First-principles data

Crystal	Symmetry	System	Theory	Remark	Magnetic moment per atom [μB/atom]	lab value
τ-MnAl	-	+1% [100] uniaxial strain, lateral dimensions fixed	HISS	-	2.1	-
Pt8NiPd	P4/m	-	r²SCAN	doubtful: the run may have ended in a false, metastable or unconverged electronic or spin state	0.3	-
ilmenite-type NiTiO3	-	under uniaxial strain of -1% in the [0001] direction	r²SCAN	not the ground state	0.4	unstrained NiTiO3 (R-3): saturation moment per atom 0.446 μB (in a saturating field, 1.5 K, pulsed-field magnetisation)
orthorhombic FeMn2Pt2Ni4	Immm	-	BEEF-vdW	not the ground state	1.2	-
tetragonal MgMnSi	P4/nmm	-	HSE	-	1.3	-
rhombohedral Na3MnH6	R-3	ε_biax = -3.6% in the (11-20) plane, all other strains zero	GGA-PBEsol	-	0.2	-
trigonal CoNi3Cu2	P3m1	-	HSE	-	0.8	-
pyrochlore Lu2V2O7	Fd-3m	under uniaxial strain of +2.4% in the [110] direction	r²SCAN	-	0.2	Lu2V2O7 (Fd-3m): net moment 0.176 μB/atom (at 5 K, by magnetisation measurements, on a polycrystal)
WCo5	P-62m	-	r²SCAN	-	1.1	-
Co2B	I4/mcm	-	WC	-	0.6	net moment 0.54 μB/atom (at a low temperature, by magnetometry, on a single crystal)
cubic Mn3AuN	Pm-3m	-	GGA-PBEsol	not the ground state	1.9	-
hexagonal CoPt5	P-62m	-	HSE	doubtful: the run may have ended in a false, metastable or unconverged electronic or spin state	0.7	-
Ni5AuPd2	Cmmm	-	vdW-DF-cx	-	0.5	-
cubic NbCr3C4	Pm-3m	-	r²SCAN	-	0.8	-
FeZn2	Cmcm	-	rMS-RPBEl	-	0.8	-
antiperovskite Mn4N	-	6 GPa	r²SCAN	-	2.7	Mn4N (Pm-3m) at ambient pressure: saturation moment per atom 0.2 μB (0 K)
monoclinic CdHgVO4	Cm	-	r2SCAN+D3(BJ)	-	0.1	-
monoclinic TaCr2S6	C2/m	-	r2SCAN-L	-	0.6	-
tetragonal MnV2	I4_1/amd	-	r²SCAN	doubtful	0.5	-
Heusler Co2MnGa	Fm-3m	under uniaxial strain of +4.5% in the [111] direction	GGA-PBEsol	-	1.0	unstrained Co2MnGa (L21, Fm-3m): saturation moment per atom 1.01 μB (spontaneous magnetisation at 4.2 or 5 K)
cubic Ti2MoCr	Fm-3m	-	PBEsol+SOC	not the ground state	0.6	-
tetragonal Ti4MoCu3	P4/mmm	-	HSE12s	-	0.4	-
rhombohedral CaMnF6	R-3	+1% isotropic strain within the (0001) plane	WC	-	0.4	-
tetragonal PtRuCuAl	P4_2/mmc	-	optB88-vdW	-	0.1	-